Calculated properties

B3LYP gives FeGe(OH)6 [P1] a calculated band gap of 3.50 eV. BEEF-vdW gives Eu1 K1 S4 Si1 [P21, monoclinic] a calculated band gap of 0.00 eV. Experimentally, it has a band gap of 1.72 eV. rev-vdW-DF2 predicts that Ca1 Mg1 Si1 [Pnma, orthorhombic] has a calculated band gap of 0.00 eV. Measurements on Ca1 Mg1 Si1 (Pnma) find a band gap of 0.26 eV (photoemission). HSEsol predicts that spinel HgCr2S4 has a calculated band gap of 0.86 eV. Measurements on it find an optical gap of 1.4 eV (spinel, 298 K). HSEsol gives C2 K2 Mg1 O6 [R-3m, rhombohedral] a calculated band gap of 6.19 eV. QSGW gives Cs2NaBiCl6 [Fm-3m] (on the r2SCAN+rVV10 structure) a calculated band gap of 6.94 eV. Measurements on it find an optical gap of 3.42 eV (UV-vis absorption). CAM-B3LYP predicts that Tl6SI4 [P4/mnc] (on the r2SCAN+rVV10 structure) has a calculated band gap of 4.41 eV. As measured, it has a band gap of 2.04 eV (direct). hybrid DFT (HSE06) predicts that cubic SrF2 (geometry optimized with r2SCAN) has a calculated band gap of 9.02 eV. mBJ predicts that rock-salt RbI [Fm-3m] (on the r2SCAN+rVV10 structure) has a calculated band gap of 5.86 eV. Experimentally, it has a band gap of 6.1 eV (rocksalt). r²SCANh predicts that CuMnO2 [C2/m] (on the r2SCAN+U structure) has a calculated band gap of 1.53 eV. HSE06, corrected for spin-orbit coupling gives Pb1 Te3 Tl4 [I4/mcm, tetragonal] a calculated band gap of 0.08 eV. When it is measured, the band gap is 0.19 eV (tetragonal, single crystal, ellipsometry / UV-vis diffuse reflectance). DD-RSH-CAM with spin-orbit coupling predicts that demicheleite-(Br) (BiSBr) [Pnma] (on the r2SCAN+rVV10 structure) has a calculated band gap of 2.34 eV. Experiment gives it a band gap of 1.95 eV (experimental value quoted from Springer Materials). r²SCAN0 gives ottemannite Sn2S3 [Pnma] a calculated band gap of 2.41 eV. When it is measured, the band gap is 1.1 eV. LC-ωPBE predicts that Ca12Al14O33 [I-4] (on the r2SCAN structure) has a calculated band gap of 8.43 eV. Experiment gives Ca12Al14O33 (I-43d) a band gap of 6.5 eV (undoped insulator, to cage conduction band). CAM-B3LYP gives corundum-type Mg4Ta2O9 (geometry optimized with r2SCAN) a calculated band gap of 9.19 eV. hybrid DFT (HSE06) predicts that Zn4Si2O7(OH)2·H2O [Imm2, orthorhombic] has a calculated band gap of 5.20 eV. revTPSS gives Ba1 Hg1 Se2 [Pmc21, orthorhombic] a calculated band gap of 0.96 eV. When it is measured, the band gap is 1.56 eV (optical diffuse reflectance spectroscopy). revPBE+D3 gives As2 K3 S8 Sm1 [C2/c, monoclinic] (remark: 4f levels left out) a calculated band gap of 1.62 eV. In experiments on it, the band gap is 2.2 eV (UV/vis/NIR spectroscopy). BLYP gives tetragonal AgInS2 a calculated band gap of 0.21 eV. Measurements on it find a band gap of 1.9 eV (chalcopyrite, direct, at unspecified low temperature, electroreflectance). HSE06+D3 predicts that PdSe [P42/mbc] has a calculated band gap of 0.98 eV. As measured, PdSe (B34, P42/m) has a band gap of 0.2 eV (polycrystal, thermal gap, n-type). r²SCAN with spin-orbit coupling predicts that marcasite-type RuAs2 [Pnnm] (on the r2SCAN structure) has a calculated band gap of 0.58 eV. Experimentally, it has a band gap of 0.69 eV (powder, temperature-dependent resistivity). SCAN gives Br3 Cs1 Mn1 [P63/mmc, hexagonal] a calculated band gap of 3.21 eV. hybrid DFT (HSE06) predicts that Dy2S3 [Pnma] (on the r2SCAN structure) (remark: 4f levels left out) has a calculated band gap of 1.48 eV. As measured, it has a band gap of 1.77 eV (orthorhombic). HSEsol gives KSi2P3 [C2/c] a calculated band gap of 1.61 eV. r²SCANh gives ferberite (FeWO4) [P2/c, monoclinic] (after r2SCAN+U structural relaxation) a calculated band gap of 1.53 eV. hybrid DFT (HSE06) gives rock-salt LiH a calculated band gap of 3.96 eV. B3LYP gives BaSn2S5 [Pccn] a calculated band gap of 2.74 eV. Measurements on BaSn2S5 (orthorhombic) find a band gap of 2.35 eV (single crystal, approximate value). r²SCAN0 gives Pd3P2S8 [P-3m1] a calculated band gap of 3.56 eV. In experiments on it, the optical gap is 2.2 eV (trigonal, approximate). PBE0 predicts that rock-salt VN has a calculated band gap of 2.07 eV. When it is measured, the band gap is 0 eV (NaCl type, a metal, no gap). PBE0 predicts that Ba3ThSe7 [Imm2] has a calculated band gap of 2.56 eV. B3LYP predicts that tetragonal spinel LiZnNbO4 has a calculated band gap of 4.87 eV. QSGW with the vertex gives zinc-blende GaAs (geometry optimized with r2SCAN) a calculated band gap of 1.60 eV. In the lab, it shows a band gap of 1.43 eV (zincblende).